{"formula": "trigonal AuPd₂AgSn₂", "sg": "P3̄m1, #164", "xc": "PET-MAD-S 1.6 (machine-learned potential)", "elastic constant C11 [GPa]": 126.3, "elastic constant C12 [GPa]": 104.0, "elastic constant C13 [GPa]": 68.16, "elastic constant C33 [GPa]": 174.9, "elastic constant C44 [GPa]": 4.55}
{"formula": "Be2TeSe", "sg": "P-4m2", "xc": "DFT-LDA", "computed band gap Eg [eV]": 1.63}
{"formula": "LaAl2Sb2", "sg": "P-3m1", "xc": "DFT (PBE)", "remark": "doubtful: it includes the strain energy of another functional's geometry", "formation energy per atom [eV/atom]": -0.34}
{"formula": "C15 LaRh₂", "xc": "r2SCAN meta-GGA", "remark": "doubtful", "electronic density of states near the Fermi level (within about 0.2 eV) [states/eV per atom]": 0.458}
{"formula": "cubic CaCl₂", "sg": "Fm3̄m, #225", "xc": "DFT (PBEsol)", "atomic volume [A^3/atom]": 24.2, "measured": "CaCl2 (Pnnm): volume = 28.09 Å³/atom (diffraction)"}
{"formula": "ZnSe", "case": "at 2 GPa", "xc": "mBJ", "electron band mass [m_0]": 0.19, "measured": "ZnSe (F-43m) at ambient pressure: electron mass = 0.142 m_e"}
{"formula": "zinc-blende AlAs", "sg": "F-43m", "case": "at 0.5 GPa", "xc": "HSE06 hybrid DFT", "computed band gap Eg [eV]": 2.12, "measured": "AlAs (F-43m) at ambient pressure: band gap = 2.17 eV (300 K, indirect)"}
{"formula": "cubic Nb₆SnPb", "sg": "Pm3̄, #200", "xc": "DFT (PBEsol)", "maximum zone-centre phonon frequency ω_max of the modelled cell [1/cm]": 202.2}
{"formula": "trigonal GaAl₂P₃", "sg": "P3m1, #156", "xc": "GFN1-xTB (tight binding)", "atomic volume [A^3/atom]": 21.8}
{"formula": "orthorhombic Sc₂InYN₄", "sg": "Cmmm, #65", "xc": "DFT (PBEsol)", "atomic volume [A^3/atom]": 12.3}
{"formula": "SnSiO4", "sg": "I-4", "xc": "DFT (PBE)", "remark": "doubtful", "reciprocal of the direction-averaged inverse hole effective mass [m_0]": 5.235}
{"formula": "cubic MgCu₂", "sg": "Fd3̄m, #227", "xc": "DFT (PBEsol)", "formation energy per atom [eV/atom]": -0.14, "measured": "formation enthalpy = -33.55 kJ/mol (298 K)"}